Computed values

Task: estimate the PBE+D3 result for bcc V.
Answer: lattice parameter a 2.951 Å
Experimentally, it has a = 3.023 Å (bcc, 298 K, X-ray diffraction).

Q: What does HSE06 give for Na2In2SiS6 (Cc)?
A: The calculated electronic band gap is 3.49 eV.
Measurements on it find a band gap of 3.27 eV (monoclinic).

Q: What does rVV10 give for LuNi (Pnma)?
A: The lattice parameter a is 6.902 Å, the unit-cell parameter b is 4.105 Å and the length of lattice vector c is 5.350 Å.

Q: What does r²SCANh give for L10 PtHg?
A: The lattice parameter a is 2.995 Å and the length of lattice vector c is 3.898 Å.
When it is measured, a = 2.971, c = 3.825 Å (diffraction).